We ran PBE+D3(BJ) on S (#152) and found that its volume is 23.8 Å³/atom. Measurements on S (Fddd) find a volume of 26.15 Å³/atom (293 K, diffraction).
When B3N2P (Imm2) is calculated with LDA, the volume is 7.5 Å³/atom.
When a freestanding sheet of Bi2InSbS6 is calculated with LDA, the calculated smallest direct gap is 1.288 eV.
We ran LDA on MoC (#186) and found that its volume is 11.5 Å³/atom.
We ran PBE on MgVPCl (#123) (-0.75% (001) biaxial strain) and found that its magnetic moment is 0.00 μB/atom.
When SnO2 (#33) is calculated with RPBE (remark: doubtful: it includes the strain energy of another functional's geometry), the formation energy is -1.17 eV/atom. Experimentally, SnO2 (tetragonal, P42/mnm) has a formation enthalpy of -581 kJ/mol (293 K).
When GeSnC2 (R3m) is calculated with PET-OMAD-S (machine-learned potential), the volume is 14.3 Å³/atom.
When Mg4Co2O7 (#36) is calculated with r2SCAN, the largest spin moment on one atom is 2.790 μB.
We ran PBEsol on Cs2AgGaCl6 (#123) (pressurized to 2 GPa) and found that its change in volume is -5.517 %.
We ran r2SCAN+D3(BJ) on Cs2Ge2Cl3Br3 (#8) and found that its electron effective mass is 0.15 m_e.
We ran PBEsol on HfTiV2O8 (#6) (-3% (001) biaxial strain) and found that its volume is 16.2 Å³/atom.
When HfZr2Ta5Si4 (#35) is calculated with PBEsol, the volume is 16.7 Å³/atom.
When Ba2ZrTiS6 (#164) is calculated with rev-vdW-DF2, the volume is 24.3 Å³/atom.
When RbFeMo2O8 (#164) (+1.5% [1-100] uniaxial strain) is calculated with LDA, the magnetic moment is 0.08 μB/atom.
We ran PET-MAD-S 1.6+D3(BJ) (machine-learned potential) on ordered Ga0.625Al0.375Te (#156) and found that its shear modulus (Hill average) is 16.43 GPa, its Young's modulus (Hill average) is 40.40 GPa, its elastic constant C11 is 75.37 GPa, its elastic constant C12 is 19.97 GPa, its elastic constant C13 is 8.14 GPa and its elastic constant C33 is 28.74 GPa.
When Li5HfNAs2 (#123) is calculated with TPSS, the density of states within about 0.2 eV of the Fermi level is 0.096 states/eV per atom.
We ran PET-OMat-S (machine-learned potential) on Y6ScInN8 (#10) (+0.5% (001) biaxial strain) and found that its energy relative to the unstrained cell is 0.781 meV/atom and its mean in-plane stress, positive in tension is 1.758 GPa.
We ran PBEsol on ordered Ta0.5Nb0.5N (#174) (-0.5% (0001) biaxial strain) and found that its lattice constant a is 5.163 Å, its lattice constant c is 5.801 Å, its density is 11.23 g/cm³, its mean distance to the nearest neighbour is 2.069 Å, its shortest distance from Nb to its first shell of neighbours is 2.034 Å and its longest distance from Nb to its first shell of neighbours is 2.163 Å.
We ran GFN1-xTB (tight binding) on ordered Ga0.5Al0.5As (#156) and found that its volume is 22.8 Å³/atom.
When In3Ga3N4As2 (#156) (ε = +2.25% along [0001], all other strain components zero) is calculated with PBE, the density of states within about 0.4 eV of the Fermi level is 0.183 states/eV per atom.
When W2Se3Te (Cm) is calculated with optB88-vdW, the formation energy is -0.38 eV/atom.
We ran PBE+D3(BJ) on NbPBr (#187) (lattice parameters set to NbPCl values) and found that its density of states within about 0.2 eV of the Fermi level is 0.371 states/eV per atom.
When RbLiTa2O6 (#25) is calculated with r2SCAN+rVV10 (remark: doubtful), the hole mass (harmonic mean over directions) is 1.686 m_e.
We ran r2SCAN on GeSi5 (#44) and found that its lattice constant a is 3.872 Å, its lattice constant b is 11.61 Å, its lattice constant c is 5.471 Å, its density is 2.877 g/cm³, its mean distance to the nearest neighbour is 2.360 Å and its shortest distance from Ge to its first shell of neighbours is 2.391 Å.